With LDA, we obtain for ordered Mg0.75Cd0.25Se (space group R-3m, No. 166) an average volume per atom of 20.7 Å³/atom.
With HSE06, we obtain for ramsdellite-type TiO2 (biaxial ε∥ = +1.2%, (100) plane) an average volume per atom of 11.5 Å³/atom. When unstrained TiO2 (Pnma) is measured, the volume is 11.43 Å³/atom (diffraction).
With r2SCAN, we obtain for intermetallic Pd3Ag (space group Pm-3m, No. 221) (biaxial ε∥ = -2.25%, (001) plane) a lowest optical-branch frequency at the BZ center (negative for an imaginary mode) of 133.1 1/cm.
With vdW-DF-cx, we obtain for InAlSe3 (indium aluminum selenide) (space group C2/m, No. 12) a ΔEf of -0.64 eV per atom.
Calculations on InVO4 (space group Cmcm) with HSE06 yield a computed smallest valence-to-conduction band gap at the same k-point of 4.724 eV.
With HSE06, we obtain for AlGeO3 (space group P-31m, No. 162) (at a pressure of 2.5 GPa) a computed smallest valence-to-conduction band gap at the same k-point of 5.255 eV.
Calculations on B2NP (space group Pmn21) (+1.8% shear strain between [100] and [010]) with r2SCAN yield a total energy per atom referenced to zero strain of 1.858 meV/atom and a shear stress component of 3.816 GPa.
Calculations on ZrTa2C (zirconium tantalum carbide) (space group Cmmm, No. 65) with LDA yield an electronic DOS in a window of about ±0.2 eV centered on the Fermi energy of 0.549 states/eV per atom and an average vF of 3.614 10⁵ m/s.